## SrCaSn [P-62m, No. 189]
DFT (r2SCAN) results
volume: 35.1 Å³/atom
observed: SrCaSn (Pnma): volume = 35.12 Å³/atom (diffraction)